Q: What does r2SCAN give for monoclinic Sn9C (Cm) (remark: doubtful: it includes the strain energy of another functional's geometry)?
A: The formation energy from the elements is 0.3 eV atom⁻¹.

Task: estimate the r2SCAN result for tetragonal Ba2MnIn2O6 (I4/mmm).
Answer: calculated band gap on the k-point mesh, which may exceed the true gap (0 if below 0.1 eV) 0.00 eV

Task: estimate the WC result for cubic TaPtSi (F-43m) (remark: without LO-TO splitting).
Answer: highest-frequency Γ mode without LO–TO splitting 246 cm^-1

Task: estimate the PBE result for Hf2TiVO8 (P2/m) (+3% shear strain between [001] and [010]).
Answer: magnetization M 0.1 Bohr magnetons per atom

Task: estimate the PET-OMat-S (machine-learned potential) result for cubic Li4NBr (P-43m) (remark: without LO-TO splitting).
Answer: highest-frequency Γ mode without LO–TO splitting 735 cm^-1

Task: estimate the r2SCAN result for Mg2Cd4Se3Te3 (P3m1) (-2.4% uniaxial strain along [11-20]) (remark: doubtful: the differences between the cells may be largely numerical noise or rounding).
Answer: electron band mass 0.14 mₑ

Q: What does MS2 give for cubic Mn2SiO4 (Fd-3m) (remark: not the ground state)?
A: The magnetization M is 1.4 Bohr magnetons per atom.

Q: What does PBEsol give for orthorhombic FeGeSi (Fmmm) (under biaxial strain of +1.5% in the (001) plane)?
A: The DOS near EF (about ±0.4 eV) is 0.485 states/eV per atom, the highest spin moment of any atom is 1.130 Bohr magnetons, the energy difference ΔE with respect to the unstrained lattice is 6.490 meV per atom and the mean in-plane stress σ∥ (positive = tensile) is 5.297 GPa.

Q: What does PBEsol give for BiSbO4 (P21/c) (-3% biaxial strain in the (001) plane)?
A: The cell parameter a is 5.570 angstrom, the lattice parameter b is 8.323 angstrom, the length of lattice vector c is 7.898 angstrom, the D_calc is 7.570 g/cc, the ⟨dNN⟩ is 2.013 angstrom and the shortest O–X distance (X in the first shell) is 1.909 angstrom.

Measurements on unstrained SnGa4Se7 (Pc) find a volume of 26.25 Å³/atom (293 K, diffraction).
Q: What does r2SCAN give for monoclinic SnGa4Se7 (Pc) (uniaxially strained by -1% along [001])?
A: The cell volume per atom is 27 Å3/atom.

Q: What does r2SCAN give for tetragonal YInN2 (P4/mmm)?
A: The D_calc is 6.979 g/cc, the ⟨dNN⟩ is 2.396 angstrom, the cell parameter a is 3.392 angstrom, the length of lattice vector c is 4.792 angstrom and the mean Y-site bond distance (CN = 6) is 2.398 angstrom.

Q: What does vdW-DF-C09 give for orthorhombic ordered In0.5Al0.5P0.25Sb0.75 (Pmm2) (remark: doubtful: it includes the strain energy of another functional's geometry)?
A: The formation energy from the elements is -0.1 eV atom⁻¹.

Q: What does PBE give for cubic V3Sb (Pm-3n) (in the Ti3Sb lattice) (remark: doubtful)?
A: The DOS near EF (about ±0.2 eV) is 0.796 states/eV per atom.

Task: estimate the PBE result for CoMn2SnO6 (R3).
Answer: DOS near EF (about ±0.2 eV) 0.420 states/eV per atom, spin polarization near EF 99.99 % and highest spin moment of any atom 3.963 Bohr magnetons

Task: estimate the MACE-MPA-0 (machine-learned potential) result for orthorhombic BaPbTi2O6 (Amm2) (uniaxially strained by -0.8% along [001]).
Answer: cell volume per atom 13 Å3/atom

Q: What does PET-OMAD-S (machine-learned potential) give for AlN (F-43m) (+2% biaxial strain in the (111) plane, other dimensions held)?
A: The energy difference ΔE with respect to the unstrained lattice is 12.61 meV per atom and the mean in-plane stress σ∥ (positive = tensile) is 9.175 GPa.